DFT results

In the lab, unstrained SiO2 (P3221) shows a volume of 12.56 Å³/atom (diffraction). DFT (PBEsol) predicts that beta-cristobalite SiO2 [I-42d] (+3% biaxial strain in the (001) plane) has an atomic volume of 15.9 Å^3/atom.